hybrid DFT (HSE06) gives Cs2MoF5 (P4/mmm, tetragonal) ((001) in-plane biaxial strain of +0.75%) (remark: not the ground state) an atomic volume of 24.1 Å³/atom.

DFT (PBEsol) gives Ba2TiSnS6 (Fm-3m) a formation energy of -1.34 eV atom⁻¹.

PET-OMat-S (machine-learned potential) predicts that HgZn2S2Te (P3m1, trigonal) has an atomic volume of 25.5 Å³/atom.

PBEsol+DMFT predicts that BeCuF4 (P21/c) has a theoretical band gap E_g of 6.62 eV.

DFT (PBEsol) gives Cs2ZnI3Cl (Immm, orthorhombic) a bulk modulus K of 14 GPa.

r2SCAN+SOC gives CdGeBi2 (I-42d, tetragonal) an atomic volume of 35.3 Å³/atom.

rVV10 predicts that BiAs3S6 (Pmc2_1, orthorhombic) (remark: doubtful: the cell and its end members may not have kept one structure) has a ΔH_mix relative to As2S3 (Pnma) and Bi2S3 (Pnma) of 21.94 meV/atom.

DFT (r2SCAN) gives Ti4ZnSiC2 (P-6m2, hexagonal) a theoretical band gap E_g of 0.00 eV.

DFT (r2SCAN) gives Ta5W (Cmmm, orthorhombic) a mass per unit volume of 17.08 g/cm3, a mean nearest-neighbour (NN) spacing of 2.810 Å, a lattice constant a of 4.635 Å, a b-axis lattice constant of 13.99 Å, a lattice parameter c of 3.265 Å and an average nearest-neighbor distance around Ta (CN = 8) of 2.847 Å.

Experimentally, unstrained AgGaSe2 (I-42d) has a band gap of 1.79 eV. hybrid DFT (HSE06) gives chalcopyrite AGSe (uniaxial [110] strain of +2.4%, laterally clamped) a theoretical direct band gap of 1.341 eV, an E(ε) − E(0) of 3.808 meV/atom and a uniaxial tensile stress (negative in compression) of 1.980 GPa.

PET-OMat-S+D3(BJ) (machine-learned potential) gives germyl chloride (Cmc2_1, orthorhombic) (P = 4.5 GPa) (remark: without LO-TO splitting) an ω_max(Γ) of 2209 cm-1.

rVV10 predicts that Kr (P63/mmc) (at 3 GPa) has an atomic volume of 33.1 Å³/atom.

rVV10 predicts that HfSnPtSe6 (Cm, monoclinic) has a theoretical direct band gap of 0.777 eV.

DFT (PBEsol) predicts that Ta2CrFe (Fm-3m) has a lowest zone-center optical phonon frequency (negative if imaginary) of 171.9 cm-1.

hybrid DFT (HSE06) predicts that Hf3Fe2Ni (P4/mmm) (+3% uniaxial strain along [100]) has an atomic volume of 15.8 Å³/atom.

DFT (PBEsol) gives Ru3AuAl4 (Pmmm) a near-Fermi-level density of states (DOS, window half-width ≈ 0.2 eV) of 0.220 states/eV per atom, a G_Hill of 114.8 GPa, a Young's modulus (Voigt–Reuss–Hill average) of 289.6 GPa, an isotropic Poisson ratio (VRH) of 0.261, a longitudinal wave velocity of the polycrystalline aggregate of 6.198 km s⁻¹ and a polycrystalline transverse sound velocity of 3.523 km s⁻¹.